DFT results

* In2PAs (P3m1, #156): MACE-MPA-0 (machine-learned potential) volume 28.1 Å³/atom
* CoNi2Si6 (cobalt nickel silicide) (Immm, #71): DFT (r2SCAN) volume 12.7 Å³/atom
* Cs6OCl4 (R-3c), -1.6% uniaxial strain along [11-20]: DFT (PBEsol) volume 37.1 Å³/atom; vs lab value: unstrained Cs6OCl4 (R-3c): volume 38.18 Å³/atom (diffraction)
* AlB4N4P (R3m), +1.5% biaxial strain in the (0001) plane: MACE-MPA-0 (machine-learned potential) volume 8.1 Å³/atom
* LiNaTa2O6 (lithium sodium tantalum oxide) (R3, #146): DFT (PBE) volume 11.7 Å³/atom
* Pt2Ge3 (Pnma), +0.8% uniaxial strain along [001]: DFT (PBEsol) volume 17.3 Å³/atom
* Pt4GeSi (C2/m, #12): DFT (r2SCAN) volume 16.1 Å³/atom
* HfTi2W3N6 (hafnium titanium tungsten nitride) (P3m1, #156): DFT (PBEsol) volume 10.0 Å³/atom
* ScLaCrGa6 (F-43m): DFT (PBE) volume 19.2 Å³/atom
* PbCdSSe (Pmm2): DFT (r2SCAN) volume 32.1 Å³/atom
* Mg5ZnO6 (magnesium zinc oxide) (P2/m, #10): PET-OMat-S (machine-learned potential) volume 9.7 Å³/atom
* hydrogen sulfide (P42nm, #102): r2SCAN+D3(BJ) volume 14.3 Å³/atom; vs lab value: H2S (P42): volume 15.50 Å³/atom (diffraction)
* Al4PAs3 (Cm), -0.75% biaxial strain in the (001) plane: MACE-MPA-0+D3(BJ) (machine-learned potential) volume 22.0 Å³/atom
* cubic perovskite cesium magnesium fluoride, +3% strain applied along the [111] axis: DFT (PBE) volume 15.8 Å³/atom
* GaAl2As3 (gallium aluminum arsenide) (P3m1, #156), biaxially strained by +1.5% in the (0001) plane: DFT (PBEsol) volume 23.3 Å³/atom
* Rb2TaNbO6 (Fm-3m): DFT (r2SCAN) volume 13.2 Å³/atom
* copper(II) selenide (P63mc, #186): DFT-LDA volume 18.9 Å³/atom; vs lab value: CuSe (P63/mmc): volume 19.31 Å³/atom (diffraction)
* L12 Ni3Mn: DFT (PBEsol) volume 10.8 Å³/atom; vs lab value: volume 11.60 Å³/atom (diffraction)
* Mg2SnGeO6 (R3, #146): SevenNet-l3i5 (machine-learned potential) volume 10.7 Å³/atom
* CdZn3S2Te2 (Cmm2, #35), +0.5% strain applied along the [001] axis: Stillinger-Weber (force field) volume 25.4 Å³/atom
* HfGeO4 (P-4m2): MACE-MPA-0 (machine-learned potential) volume 10.8 Å³/atom; vs lab value: HfGeO4 (I41/a): volume 10.34 Å³/atom (diffraction)
* CoZnO2 (cobalt zinc oxide) (Cm, #8), biaxially strained by -1% in the (001) plane: DFT (PBEsol) volume 11.5 Å³/atom
* CdZnTiSe4 (I-4): PET-OMAD-S (machine-learned potential) volume 25.3 Å³/atom
* Ga4TeSeS2 (P3m1, #156): PET-OMat-S+D3(BJ) (machine-learned potential) volume 24.3 Å³/atom